Ga2IrRuSr (I-4m2)
functional: PET-OMat-S (machine-learned potential)
volume: 19.7 Å³/atom

AsPd5Sc (P4/mmm)
functional: SevenNet-l3i5 (machine-learned potential)
volume: 16.5 Å³/atom

CGaTa2 MAX phase, +2.4% equibiaxial strain in (0001)
functional: r2SCAN
remark: without LO-TO splitting
highest zone-center phonon frequency: 642 cm-1

CaSe2Zn (R-3m)
functional: SG4
hole mass (harmonic mean over directions): 0.314 m_e
shear modulus (Hill average): 25.89 GPa
Young's modulus (Hill average): 68.60 GPa
elastic constant C11: 99.79 GPa
elastic constant C12: 52.51 GPa

Heusler NbRu2Ga (Fm-3m), on the lattice of NbRu2Al
functional: PBEsol
density of states within about 0.2 eV of the Fermi level: 0.073 states/eV per atom
Drude plasma energy (mean over directions): 1.765 eV
resistivity times mean free path, ρλ (mean over directions): 79.34 10⁻¹⁶ Ω m²

rock-salt barium oxide (Fm-3m), under biaxial strain of +1% in the (001) plane, other dimensions fixed
functional: r2SCAN
calculated band gap: 2.37 eV
measured: unstrained BaO (Fm-3m): band gap = 4.2 eV (single crystal)

MgO6TeTi (P312)
functional: PBEsol
calculated smallest direct gap: 2.376 eV

Ir2TaV5 (P-4m2)
functional: SevenNet-l3i5 (machine-learned potential)
formation energy: -0.45 eV/atom

ruthenium aluminide (RuAl) (I4_1/amd)
functional: HSE12s+SOC
calculated band gap: 0.00 eV
measured: RuAl (Pm-3m): band gap = 0 eV (metallic, no gap)

AgNTi2Zr (P4/mmm), +1% [110] uniaxial strain
functional: r²SCAN+D3(BJ)+SOC
density of states within about 0.2 eV of the Fermi level: 0.784 states/eV per atom
energy relative to the unstrained cell: 1.080 meV/atom
uniaxial stress, positive in tension: 2.400 GPa

AgCl6Ta (R-3), under biaxial strain of +1.5% in the (0001) plane, other dimensions fixed
functional: PET-OMAD-S+D3(BJ) (machine-learned potential)
remark: without LO-TO splitting
highest zone-center phonon frequency: 370 cm-1

BaMoO8SrW (I-4)
functional: HSE06+BSE
binding energy of the lowest direct exciton: 2.034 eV
energy of the lowest bright exciton: 4.684 eV
refractive index at 589 nm with excitons: 1.963

Ag2HgS3SiTe (Cm)
functional: DD-RSH-CAM
calculated band gap: 1.35 eV

Si2Sn3 (R3m)
functional: HISS
mean electron effective mass: 0.15 m_e

Al3In3NP5 (P3m1), +1.5% [1-100] uniaxial strain
functional: r2SCAN
remark: without LO-TO splitting
highest zone-center phonon frequency: 522 cm-1

SSbZr2 (R3m)
functional: PBEsol
elastic constant C13: 103.1 GPa
elastic constant C33: 204.9 GPa
elastic constant C44: 94.36 GPa
Drude plasma energy (mean over directions): 4.676 eV
Drude plasma energy (in the basal plane): 4.704 eV
Drude plasma energy (along c): 4.619 eV

Ga2MgN4Si (I-42m), -3% equibiaxial strain in (001)
functional: r2SCAN
lowest optical phonon at the zone centre (negative if imaginary): 212.7 cm⁻¹
mean lattice thermal conductivity at 300 K: 100.7 W/(m K)
lattice thermal conductivity across the c axis at 300 K: 102.7 W/(m K)
lattice thermal conductivity along the c axis at 300 K: 96.71 W/(m K)
mean lattice thermal conductivity at 300 K with a single isotope of each element: 108.9 W/(m K)

N5Nb4 (I4/m), +0.75% [100] uniaxial strain
functional: MACE-MPA-0 (machine-learned potential)
lowest optical phonon at the zone centre (negative if imaginary): 86.93 cm⁻¹

BrINbS2 (P-1)
functional: rVV10
formation energy: -1.00 eV/atom

rutile SnO2 (P42/mnm)
functional: PBEsol
remark: doubtful
mean electronic relative permittivity: 4.700
long-wavelength refractive index (mean over directions): 2.168
measured: electronic permittivity = 4 (rutile), refractive index = 2 (at 589 nm)

TiCuZnIn (F-43m)
functional: MACE-MPA-0 (machine-learned potential)
longitudinal speed of sound in a polycrystal: 4.225 km/s
transverse speed of sound in a polycrystal: 2.086 km/s
elastic Debye temperature: 277.4 K

K2PtSe2 (Immm), +2.25% shear strain between [100] and [010]
functional: PBEsol
static dielectric constant: 10.3

Ta2W2Mo (I4mm), +3% uniaxial strain along [100], other dimensions held
functional: PBEsol
density of states within about 0.2 eV of the Fermi level: 0.514 states/eV per atom
energy relative to the unstrained cell: 19.24 meV/atom
uniaxial stress, positive in tension: 12.12 GPa

Cd3O6Sn2Zn (C2)
functional: HSE06
volume: 17.1 Å³/atom